Computed values

We ran r2SCAN+rVV10 on monoclinic cesium cobalt oxide (Cs$_2$CoO$_3$) (space group C2/m) and found that its calculated min. direct gap is 1.06 eV.
When monoclinic strontium beryllium oxide (SrBe$_4$O$_5$) (space group C2) is calculated with r2SCANh, the calculated min. direct gap is 5.93 eV.
When RbBe2(BO3)F2 (R32) is measured, the optical gap is 8.18 eV (UV absorption edge). We ran DFT-HSE06 on rhombohedral RBBF (space group R32) and found that its calculated min. direct gap is 7.95 eV.
When KPaF6 (space group Cmme) is calculated with DFT-r2SCAN, the calculated min. direct gap is 4.66 eV.
We ran r2SCAN+D4 on triclinic (SBrF$_2$)(BF$_4$) (space group P$\bar{1}$) and found that its calculated min. direct gap is 4.65 eV.
We ran DFT-PBE on Li2HgCdO2BrCl (space group Pmma) and found that its calculated min. direct gap is 1.65 eV.
We ran DFT-HSE06 on orthorhombic beryllium silicon nitride (space group Pmc2$_1$) and found that its calculated min. direct gap is 6.98 eV.
When rhombohedral BaSrTiGeO$_6$ (space group R3m) is calculated with DFT-r2SCAN, the calculated min. direct gap is 2.56 eV.
When cubic BaSrNiMoO$_6$ (space group F$\bar{4}$3m) is calculated with DFT-r2SCAN, the calculated min. direct gap is 2.20 eV.
When cubic potassium borohydride (space group Fm$\bar{3}$m) is calculated with DFT-HSE06, the calculated min. direct gap is 6.67 eV.
When tetragonal Bi$_2$ThO$_4$F$_2$ (space group I4/mmm) is calculated with DFT-HSE06, the calculated min. direct gap is 4.43 eV.
We ran DFT-HSE06 on tetragonal silver gold iodide (AgAu$_4$I$_5$) (space group P$\bar{4}$2$_1$m) and found that its calculated min. direct gap is 2.19 eV.
Experiment gives TiO2 (Pbca) a band gap of 3.0 eV (brookite). When brookite titanium dioxide (space group Pbca) is calculated with DFT-r2SCAN, the calculated min. direct gap is 2.74 eV.
We ran DFT-HSE06 on monoclinic Cs$_3$HSe$_2$O$_8$ (space group C2/m) and found that its calculated min. direct gap is 6.16 eV.
We ran DFT-r2SCAN on triclinic copper uranium oxide (CuU$_3$O$_{10}$) (space group P$\bar{1}$) and found that its calculated min. direct gap is 1.26 eV.
When cubic rubidium copper scandium chloride (Rb$_2$CuScCl$_6$) (space group Fm$\bar{3}$m) is calculated with DFT-HSE06, the calculated min. direct gap is 3.75 eV.